DFT results

- TaRu5Si4 (P4/mmm), -0.75% biaxial strain in the (110) plane: GAM (remark: doubtful) strain energy 2.507 meV atom⁻¹
- TaW6 (R-3m): HSE06 lowest optical phonon frequency at Γ (imaginary shown as negative) 144.8 1/cm
- ScBrI2 (No. 12), 6 GPa: MACE-MPA-0+D3(BJ) (machine-learned potential) volume 28.6 A^3/atom
- InGa6As4Sb3 (No. 8): rev-vdW-DF2 (remark: doubtful: it includes the strain energy of another functional's geometry) ΔEf -0.16 eV/atom
- tungsten dinitride (No. 227), (001) biaxial strain, ε = +3.6%: r2SCAN volume 26.3 A^3/atom [expt.: unstrained WN2 (R-3m): volume = 13.18 Å³/atom (diffraction)]
- 2H-tantalum diselenide, +1.6% [1-100] uniaxial strain: r²SCAN+D3(BJ) a-axis lattice constant 3.485 Å, unit-cell parameter c 12.96 Å, D_calc 8.350 g/cm³, average nearest-neighbor distance ⟨dNN⟩ 2.591 Å, shortest Se–X distance (X in the first shell) 2.591 Å, largest Se–ligand distance in the first coordination shell 2.606 Å [expt.: unstrained TaSe2 (2H, P63/mmc): a = 3.437 Å, density = 8.669 g/cm³]
- K-Li-Bi compound K2LiBi (No. 63): PBEsol volume 36.4 A^3/atom
- ordered Mg1.75Zn0.25Si (No. 215): PBEsol volume 20.5 A^3/atom